Computed values

At the DFT (r2SCAN) level, the Zr-Fe-Co compound ZrFeCo in Imma shows an average volume per atom of 14.4 Å³ per atom. Experimentally, SnSb (Fm-3m) has a volume of 28.79 Å³/atom (diffraction). According to r²SCAN+rVV10, tin antimonide (SnSb) in R3m has an average volume per atom of 28.7 Å³ per atom. At the r²SCAN+rVV10 level, lanthanum technetium boride (LaTcB₂) in Amm2 shows an average volume per atom of 16.6 Å³ per atom. Measurements on GeI2 (P-6m2) find a volume of 32.94 Å³/atom (diffraction). At the rev-vdW-DF2 level, CdI2-type GeI₂ in P3̄m1 shows an average volume per atom of 35.7 Å³ per atom. According to r²SCAN+rVV10, Tl6O2Se in P31m has an average volume per atom of 25.6 Å³ per atom. At the DFT (r2SCAN) level, SmThN2Br in P2/m shows an average volume per atom of 21.0 Å³ per atom. At the DFT (r2SCAN) level, lanthanum cobalt nitride (LaCoN) in P4₂/mmc shows an average volume per atom of 16.6 Å³ per atom. According to r²SCAN+rVV10, LuHCl2 in R3m has an average volume per atom of 18.4 Å³ per atom. According to r²SCAN+rVV10, SrN₆ in C2/m has an average volume per atom of 14.9 Å³ per atom. At the DFT (r2SCAN) level, ThIrIn5 in P4/mmm shows an average volume per atom of 23.9 Å³ per atom. According to DFT-PBEsol, Na₃AsS₄ in Pmn2₁ has an average volume per atom of 23.5 Å³ per atom. According to vdW-DF-cx, Ba₃KS₃Cl in R3m has an average volume per atom of 32.5 Å³ per atom.